Calculated properties

[r²SCAN] hexagonal BaZnBO3F (P-6, #174), (11-20) in-plane biaxial strain of +2%: volume = 13.9 Å³/atom [expt.: unstrained BaZnBO3F (P-6): volume = 13.59 Å³/atom (diffraction)]
[LDA] Cd2In2O5 (R3m): volume = 14.4 Å³/atom
[PET-MAD-S 1.6 (machine-learned potential)] tetragonal Ti3MoSi2 (P4/mmm, #123): volume = 15.1 Å³/atom
[Tersoff (force field)] tetragonal BeO (P42/mnm, #136): volume = 7.9 Å³/atom [expt.: volume = 6.97 Å³/atom (diffraction)]